Simulation summary

Calculations on TiPtSi in Pnma, orthorhombic with PBEsol yield an enthalpy of formation of -1.08 eV/atom.
Calculations on TiRhAs in F-43m, cubic (+2% uniaxial strain along [111]) with LAK yield a volume of 17.4 Å³ per atom. When unstrained TiRhAs (Pnma) is measured, the volume is 14.88 Å³/atom (diffraction).
With PBEsol, we obtain for Ca5NbO6 in C2/m (+1.2% uniaxial strain along [100]) a lowest optical phonon frequency at Γ (imaginary shown as negative) of 174.4 cm-1.
With HISS, we obtain for Ni<sub>4</sub>SeTe<sub>3</sub> in R3m, rhombohedral (remark: doubtful: it relaxed to a cell whose proportions differ from the given one's by over 8%) a volume of 20.7 Å³ per atom.
Calculations on AgAsSnS<sub>4</sub> in Imma, orthorhombic with HISS+SOC yield a computed VBM–CBM gap of 1.21 eV.
Calculations on Rb<sub>2</sub>HgGeSe<sub>4</sub> in I-42m, tetragonal (-1.5% biaxial strain in the (100) plane) with PBEsol yield a volume of 28.3 Å³ per atom.
Calculations on Ti<sub>2</sub>V in P-3m1, trigonal with PET-OMAD-S (machine-learned potential) yield an enthalpy of formation of 0.10 eV/atom.
With PET-OMAD-S (machine-learned potential), we obtain for Si<sub>5</sub>CGe<sub>4</sub> in I-4m2, tetragonal a lowest optical phonon frequency at Γ (imaginary shown as negative) of 75.44 cm-1.
Calculations on SiGe7 in P-4m2 with r2SCAN+SOC yield a volume of 22.4 Å³ per atom.
With HSE06, we obtain for RbNaIn<sub>2</sub>Br<sub>4</sub> in P2/m, monoclinic (on the lattice of KNaIn2Br4) a computed lowest direct bandgap of 2.986 eV.
With PET-OMat-S (machine-learned potential), we obtain for WMo<sub>5</sub>Pt<sub>2</sub> in P-4m2, tetragonal (remark: without LO-TO splitting) an ω<sub>max</sub>(Γ) of 252 cm-1.
With PET-OMat-S (machine-learned potential), we obtain for half-Heusler ZrCoSb an average lattice thermal conductivity at 300 K of 20.82 W/m-K and a κ<sub>l</sub>,avg (300 K, no isotope scattering) of 22.02 W/m-K. As measured, it has a thermal conductivity of 21 W/(m K) (half-Heusler, 298 K).